Computed values

r²SCAN+rVV10 gives monoclinic PbTlNaO2 (P2_1/m) a shear modulus of 20 GPa and a Young's modulus of 50 GPa.
r²SCAN gives tetragonal FeMn2MoAs2 (P-4m2) a lead of parallel spins with both orders on one structure of -76.8 meV per magnetic atom, a change of the lead of parallel spins for each 1% more volume of 0.17 meV per magnetic atom, an excess volume of parallel spins over the opposed order of 0.07 % and a size of the moments with parallel spins over that in the opposed order of 1.01.
derived from the RPA on formation and cohesion (on PBEsol's orbitals) predicts that orthorhombic Bi2Ca (Cmcm) has a formation energy per Ca atom by the RPA of -1.70 eV.
r²SCAN gives hexagonal SnAgY (P6_3mc) a density of 7.34 g/cm³, an energy above competing phases of -83 meV/atom, a cohesive energy of 4.08 eV/atom and a states at Fermi level of 0.13 per eV per atom.
r²SCAN+D4 predicts that HfGeTe4 (Cmc21) has a volume of 30.1 Å³ per atom. Experimentally, it has a volume of 29.03 Å³/atom (290 K, diffraction).
r²SCAN+D4 predicts that triclinic NSO3F3 (P1) has a density of 2.28 g/cm³.
r²SCAN+U predicts that LiMnO(AsO4) (P-1) has a largest atomic moment of 2.47 μB, a magnetisation of 0.00 T and a lead of parallel spins over the best other order of -17 meV per magnetic atom.
r²SCAN predicts that spinel Cr2HgO4 has a largest atomic moment of 2.47 μB, a magnetisation of 0.85 T and a lead of parallel spins over the best other order of 1 meV per magnetic atom. Experiment gives Cr2HgO4 (Fd-3m) an ordered moment of 1.74 μB (for Cr, assuming a single magnetic phase, at a low temperature, by neutron diffraction, on a polycrystal).
PBEsol gives triclinic Na2C3O7 (P-1) a volume of 15.1 Å³ per atom.
r²SCAN gives tetragonal Au2RhFe2 (I4/mmm) a bulk modulus of 173 GPa.
PBEsol predicts that Cu2Ni(CN)3 (Cmc21) (compare: elements) has a volume in PBEsol of 11.02 Å³ per atom, a formation energy in PBEsol of 0.501 eV per atom and a largest moment on an atom in PBEsol of 0.71 μB.
r²SCAN predicts that monoclinic Ir2CoFe (P2/m) has a formation energy of -0.06 eV per atom.
r²SCAN gives Sr2InTaO6 (R3) a density of 6.43 g/cm³, an energy above competing phases of 103 meV/atom and a cohesive energy of 5.97 eV/atom.
PBE gives rhombohedral BC4 (R-3m) a volume of 6.1 Å³ per atom.
r²SCAN+rVV10 gives LaOsSi (P4/nmm) a density of 9.23 g/cm³, a cohesive energy of 6.57 eV/atom and a states at Fermi level of 0.719 per eV per atom.
r²SCAN gives Ba2EuAsO6 (Fm-3m) a density of 7.01 g/cm³, an energy above competing phases of 68 meV/atom and a cohesive energy of 5.26 eV/atom.